How well do first-principles methods describe CH4O2N2 (P212121)?

Volume
- calculated, r²SCAN+D4: 8.02 Å³/atom
- calculated, r²SCAN+rVV10: 7.93 Å³/atom
- expt.: 8.18 Å³/atom (100 K, diffraction)